Simulation summary

- Y$_{3}$Sc$_{2}$InAs$_{6}$ in P3m1, no. 156: PET-OMAD-S (machine-learned potential) (remark: without LO-TO splitting) highest Γ-point phonon frequency 265 1/cm
- B3 magnesium sulfide: DFT-r2SCAN (remark: without LO-TO splitting) highest Γ-point phonon frequency 337 1/cm [observed: MgS (Fm-3m): highest zone-centre phonon = 240 cm⁻¹ (infrared spectroscopy)]
- LuScInN$_{3}$ in Imm2, no. 44: DFT-PBEsol (remark: without LO-TO splitting) highest Γ-point phonon frequency 540 1/cm
- Ba$_{2}$OsCdC$_{6}$ in Fm$\bar{3}$m, no. 225: MACE-MPA-0 (machine-learned potential) (remark: without LO-TO splitting) highest Γ-point phonon frequency 699 1/cm
- La$_{2}$AgCuSb$_{4}$ in P$\bar{4}$m2, no. 115: MACE-MPA-0 (machine-learned potential) (remark: without LO-TO splitting) highest Γ-point phonon frequency 144 1/cm
- CuAu-ordered InGaSb2 in P-4m2, +0.8% uniaxial strain along [100]: DFT-PBEsol (remark: without LO-TO splitting) highest Γ-point phonon frequency 201 1/cm
- HfMoCN in P3m1, no. 156: PET-MAD-S 1.6 (machine-learned potential) (remark: without LO-TO splitting) highest Γ-point phonon frequency 690 1/cm
- GaAlO$_{3}$ in R3c, no. 161: revPBE+D3 (remark: without LO-TO splitting) highest Γ-point phonon frequency 713 1/cm
- Ba$_{2}$ZrPbO$_{6}$ in Fm$\bar{3}$m, no. 225: DFT-r2SCAN (remark: without LO-TO splitting) highest Γ-point phonon frequency 750 1/cm
- Bi$_{2}$S$_{3}$ (bismuth sulfide), atomically thin sheet: DFT-PBEsol (remark: without LO-TO splitting) highest Γ-point phonon frequency 289 1/cm
- MgLa$_{2}$TiO$_{6}$ in R$\bar{3}$, no. 148: DFT-PBEsol (remark: without LO-TO splitting) highest Γ-point phonon frequency 719 1/cm [observed: MgLa2TiO6 (P21/c): highest zone-centre phonon = 722.2 cm⁻¹ (powder, Raman)]
- RuNiAl$_{2}$ in P4/mmm, no. 123, +3% biaxial strain in (001), no Poisson relaxation: DFT-PBEsol (remark: without LO-TO splitting) highest Γ-point phonon frequency 377 1/cm
- CoAuSn$_{2}$ in P$\bar{3}$m1, no. 164: DFT-PBEsol (remark: without LO-TO splitting) highest Γ-point phonon frequency 230 1/cm
- Fe$_{2}$GaB$_{2}$ in Cmmm, no. 65: MACE-MPA-0 (machine-learned potential) (remark: without LO-TO splitting) highest Γ-point phonon frequency 885 1/cm
- ZnTe (zinc telluride), +2.4% biaxial strain in (001), no Poisson relaxation: revPBE+D3(BJ) (remark: without LO-TO splitting) highest Γ-point phonon frequency 176 1/cm [observed: unstrained ZnTe (zinc blende, F-43m): highest zone-centre phonon = 177 cm⁻¹ (single crystal, 300 K, off-resonance Raman)]
- BP (boron phosphide) in Fmm2, no. 42: GFN1-xTB (tight binding) (remark: without LO-TO splitting) highest Γ-point phonon frequency 917 1/cm [observed: BP (zinc blende, F-43m): highest zone-centre phonon = 794 cm⁻¹ (300 K, Raman scattering)]
- C (carbon), atomically thin sheet, +2.4% in-plane biaxial strain: GFN1-xTB (tight binding) (remark: without LO-TO splitting) highest Γ-point phonon frequency 1358 1/cm
- Co$_{2}$HfSi$_{2}$ in I4/mmm, no. 139, uniaxial strain ε = +2.4% along [001]: DFT (LDA) (remark: without LO-TO splitting) highest Γ-point phonon frequency 524 1/cm
- Ir$_{3}$Al in Pm$\bar{3}$m, no. 221, fixed Ir$_{3}$In cell: DFT-r2SCAN (remark: without LO-TO splitting) highest Γ-point phonon frequency 188 1/cm
- Nb2TaMoP4 in P-6m2: MACE-MPA-0 (machine-learned potential) (remark: without LO-TO splitting) highest Γ-point phonon frequency 287 1/cm
- HgSnS$_{2}$ in P4/mmm, no. 123: MACE-MPA-0 (machine-learned potential) (remark: without LO-TO splitting) highest Γ-point phonon frequency 158 1/cm
- CuPt-ordered GaAlAs$_{2}$ in R3m, no. 160, [1$\bar{1}$00] axis strained by +3%, remaining dimensions unchanged: PET-OMat-S (machine-learned potential) (remark: without LO-TO splitting) highest Γ-point phonon frequency 341 1/cm
- NaLiP$_{2}$F$_{12}$ in R$\bar{3}$m, no. 166: SevenNet-0 (machine-learned potential) (remark: without LO-TO splitting) highest Γ-point phonon frequency 854 1/cm
- LaAgOS (lanthanum silver oxysulfide) in P3m1, no. 156: DFT-PBE (remark: without LO-TO splitting) highest Γ-point phonon frequency 263 1/cm
- ZrSnS2Se2 in Pm: DFT (LDA) (remark: without LO-TO splitting) highest Γ-point phonon frequency 330 1/cm
- Cd2Hg2S3Se in P3m1, +2% biaxial strain in the (10-10) plane, other dimensions held: PET-OMat-S (machine-learned potential) (remark: without LO-TO splitting) highest Γ-point phonon frequency 256 1/cm
- SnSi$_{3}$ in P$\bar{4}$m2, no. 115, fixed Si$_{3}$Ge cell: GFN1-xTB (tight binding) (remark: without LO-TO splitting) highest Γ-point phonon frequency 521 1/cm
- C11b tungsten disilicide, uniaxial strain ε = -2.4% along [001]: DFT-PBE (remark: without LO-TO splitting) highest Γ-point phonon frequency 472 1/cm [observed: WSi2 (I4/mmm): highest zone-centre phonon = 450 cm⁻¹ (film, Raman scattering)]
- Ta2SiGe3 in Amm2: PET-OMat-S (machine-learned potential) (remark: without LO-TO splitting) highest Γ-point phonon frequency 277 1/cm
- beta′-MgAg, uniaxial strain ε = +3% along [110]: DFT (LDA) (remark: without LO-TO splitting) highest Γ-point phonon frequency 223 1/cm
- HfMnCo in Imma, no. 74: SevenNet-0 (machine-learned potential) (remark: not the ground state; without LO-TO splitting) highest Γ-point phonon frequency 238 1/cm
- ScGaAl$_{2}$O$_{6}$ in R3, no. 146: MACE-MPA-0+D3(BJ) (machine-learned potential) (remark: without LO-TO splitting) highest Γ-point phonon frequency 704 1/cm